Calculated properties

At the DFT-PBEsol level, SnZrTi2O8 in I-4, #82 (+1.2% strain applied along the [001] axis) shows a volume of 10.7 Å³/atom.
At the EAM (force field) level, L12 FePt3 shows a volume of 13.9 Å³/atom. In experiments on it, the volume is 14.42 Å³/atom (diffraction).
According to DFT-PBEsol, Sn2Si7C in P1, #1 (under biaxial strain of +1.2% in the (001) plane) (remark: doubtful: it relaxed to a cell whose proportions differ from the given one's by over 8%) has a volume of 20.2 Å³/atom.
At the MACE-MPA-0 (machine-learned potential) level, yttrium niobate in P-4m2, #115 (P = 6 GPa) shows a volume of 11.4 Å³/atom. Measurements on YNbO4 (C2/c) at ambient pressure find a volume of 12.36 Å³/atom (diffraction).